With DFT-r2SCAN, we obtain for ThCaF6 (P-6m2) a volume of 12.9 A^3/atom.
Calculations on LaLiSb (F-43m) with DFT-r2SCAN yield a volume of 25.9 A^3/atom.
Calculations on NaVO2(OH)2 (Pbcn) with DFT-r2SCAN yield a volume of 11.3 A^3/atom.
Calculations on Ta7Cu3O19 (P63/m) with DFT-r2SCAN yield a volume of 11.7 A^3/atom.
With DFT-r2SCAN, we obtain for Ni3Sc (P63/mmc) a volume of 12.9 A^3/atom.
Calculations on ZnNi2Ge2 (P-3m1) with DFT-r2SCAN yield a volume of 13.7 A^3/atom.
With DFT-PBE, we obtain for Zn3V (Pm-3m) a volume of 14.0 A^3/atom. As measured, it has a volume of 14.24 Å³/atom (diffraction).
Calculations on ScNaO2 (P63/mmc) with BEEF-vdW yield a volume of 12.2 A^3/atom. In experiments on ScNaO2 (R-3m), the volume is 11.77 Å³/atom (diffraction).
Calculations on BaScCu8 (R3m) with DFT-r2SCAN yield a volume of 17.7 A^3/atom.
Calculations on PtLaGe (I41md) with DFT-r2SCAN yield a volume of 23.1 A^3/atom.
Calculations on KNO2 (P21/c) with r2SCAN+rVV10 yield a volume of 15.3 A^3/atom. When KNO2 (Cm) is measured, the volume is 18.41 Å³/atom (diffraction).
With DFT-r2SCAN, we obtain for ScGdCBr (R3m) a volume of 19.3 A^3/atom.